Simulation summary

PET-OMATPES (a learned potential that was trained on r2SCAN), at its own relaxed structure and not DFT's run on α-SbO₂ finished: atomic volume = 13.0 Å^3/atom [experimental value: volume = 12.90 Å³/atom (diffraction)]